DFT results

Al₃Au₄Ti (P4/mmm); DFT (LDA); volume 15.7 Å^3/atom
Cu₃N (Pm-3m); HISS; volume 13.8 Å^3/atom; vs measured: volume = 13.87 Å³/atom (diffraction)
TiBa₂S₂Te₂ (I4/mmm); DFT-r2SCAN; volume 29.7 Å^3/atom
GaSrB₂S₃O₃ (P1); DFT-r2SCAN; volume 15.4 Å^3/atom
Zr₂Ta (I4/mmm); DFT-PBEsol; volume 20.7 Å^3/atom
HfTiCAs (P6₃mc); DFT-HSE06; volume 14.4 Å^3/atom
Na2ZnSnSeS3 (Cm); DFT-PBEsol; volume 25.4 Å^3/atom
Sn₂ZrN₄ (R3m); DFT-PBEsol; volume 13.4 Å^3/atom
Bi₂Ca₄O (I4/mmm); vdW-DF-cx; volume 26.0 Å^3/atom
NiAlRu₂ (Pmm2); DFT-PBEsol; volume 12.8 Å^3/atom
PtAlF6 (C2/m); r2SCAN+rVV10; volume 12.0 Å^3/atom
PtNb₂Ta₂ (Cm), +1.2% uniaxial strain along [010]; SevenNet-l3i5 (machine-learned potential); volume 18.1 Å^3/atom
MgNb2Ir3 (P4/mmm); DFT-r2SCAN; volume 15.6 Å^3/atom
Al₂Ti₅Mg (Cmmm); DFT (LDA); volume 16.1 Å^3/atom
NiPt₂Fe (P4/mmm), -0.5% biaxial strain in the (001) plane; PET-OMat-S (machine-learned potential); volume 13.6 Å^3/atom
CuBr₃ (R-3m); GFN1-xTB (tight binding); volume 26.2 Å^3/atom